tetragonal As2Fe4Zr (P42/mnm, tetragonal) | a learned potential, Reuss's bound at 300 K, on a structure that the potential relaxed and DFT didn't | Reuss-averaged bulk modulus BR at 300 K (ML potential): 133.2 GPa
triclinic ClI2O3S (P-1, triclinic) | HSE06+D3 | computed direct gap Eg^dir: 1.46 eV | density: 3.87 g cm⁻³
orthorhombic NbO4Rh (Cmmm, orthorhombic) | DFT-HSE06 | computed direct gap Eg^dir: 0.77 eV
monoclinic FLiO3S (C2/m, monoclinic) | DFT-r2SCAN | average volume per atom: 13.0 Å³/atom [observed: volume 13.50 Å³/atom (diffraction)]
hexagonal MoN2Ta (P-6m2, hexagonal) | DFT-r2SCAN | magnetic moment per atom: 0.00 Bohr magnetons per atom
orthorhombic Cu2I3Rb (Cmcm, orthorhombic) | DFT-HSE06 | computed direct gap Eg^dir: 3.60 eV
trigonal Al7Be2Pt6 (P-3m1, trigonal) | DFT-r2SCAN | ΔHf: -0.95 eV/atom
PaN (Fm-3m) | DFT-r2SCAN | magnetic moment per atom: 0.00 Bohr magnetons per atom
trigonal Ag3C6CdN6Rb (P312, trigonal) | DFT-HSE06 | computed electronic band gap: 3.77 eV
monoclinic CoNa2O4Ti (Pc, monoclinic) | DFT-r2SCAN | density: 3.28 g cm⁻³ | atomisation energy per atom: 5.12 eV/atom
MgCu2-type Ni2Y, no spin | DFT-PBE | density: 7.38 g cm⁻³ | atomisation energy per atom: 5.00 eV/atom | density of states at the Fermi energy: 0.44 per eV per atom
cubic B6Li (F-43m, cubic) | DFT-PBE | bulk modulus B0: 190 GPa
spodumene (AlLiO6Si2) | DFT-PBE | density: 3.07 g cm⁻³ | energy above the convex hull of competing phases: 35 meV atom⁻¹ | atomisation energy per atom: 6.05 eV/atom [observed: density 3.18 g/cm³ (spodumene, natural gem)]
Ni(NH3)2Cl2 (Cm) | HSE06+D3 | computed electronic band gap: 4.26 eV
Li3SCl (R3m) | DFT-HSE06 | computed direct gap Eg^dir: 4.29 eV
monoclinic MoNa2O3 (C2/m, monoclinic) | DFT-r2SCAN | density: 4.53 g cm⁻³ | energy above the convex hull of competing phases: 69 meV atom⁻¹ | atomisation energy per atom: 4.66 eV/atom